First-principles data

| Crystal | Space group | Case | expt. | Method | Remark | Volume [Å³ per atom] |
|---|---|---|---|---|---|---|
| Ag1 As2 Ba2 Li1 | #187 | - | - | PET-MAD-S 1.6 (machine-learned potential) | - | 28 |
| Au1 In2 Ir1 Mg4 | #187 | - | - | hybrid DFT (HSE06) | - | 20 |
| Co3 Ga3 Hf2 Ni3 Zr1 | #44 | - | - | DFT (r2SCAN) | doubtful | 14 |
| Ca4 Mg1 S2 Te3 | #44 | - | - | HISS | - | 28 |
| N1 Ru1 Ta1 | #129 | - | - | DFT (LDA) | - | 12 |
| Ti2CoAl | F-43m | - | - | DFT (r2SCAN) | doubtful | 14 |
| Al1 Ru1 Sc2 | #123 | pressure: 1.5 GPa | - | AM05 | - | 17 |
| ordered In0.6Al0.4P0.4Sb0.6 | #160 | ε_biax = +1.5% in the (0001) plane | - | GAM | - | 31 |
| Al2 Mo1 | #59 | - | - | MACE-MPA-0 (machine-learned potential) | - | 15 |
| Hf1 S4 Sn1 | #82 | - | - | mBEEF | - | 31 |
| Ni1 Pd4 | #139 | +2% axial strain in the [110] direction | - | MEAM (force field) | - | 14 |
| Ag1 Cu1 | #59 | - | - | DFT-PBEsol | - | 14 |
| Hf1 S6 Sn3 Te2 | #156 | - | - | DFT (LDA) | - | 23 |
| beta-magnesium silicide | - | +1.2% axial strain in the [001] direction | unstrained Mg2Si (Fm-3m): volume 21.22 Å³/atom (diffraction) | DFT (LDA) | - | 21 |
| Hg2PdCu3 | P-3m1 | - | - | hybrid DFT (HSE06) | - | 15 |
| L12 TiPd3 | Pm-3m | -3% uniaxial strain along [111] | unstrained TiPd3 (Pm-3m): volume 13.94 Å³/atom (diffraction) | DFT-PBEsol | - | 14 |
| SmNi2P2 | Fmmm | +1% biaxial strain in the (001) plane | - | DFT-PBEsol | - | 14 |
| Ge1 Hf1 O8 Sn2 | #35 | - | - | DFT (r2SCAN) | - | 11 |
| ordered Si1.5Ge0.5N2O | #1 | - | - | SevenNet-0 (machine-learned potential) | - | 13 |
| Al8 Cu1 Ir3 | #89 | - | - | DFT-PBEsol | - | 16 |
| C3 Hf1 V1 W1 | #164 | - | - | r2SCAN+SOC | - | 11 |
| Hf6 Mo1 Pd3 W2 | #65 | - | - | DFT (r2SCAN) | - | 18 |
| MgSnTe2 | R-3m | - | - | DFT (r2SCAN) | - | 30 |
| Ca1 N2 Zr1 | #166 | - | - | TM | - | 13 |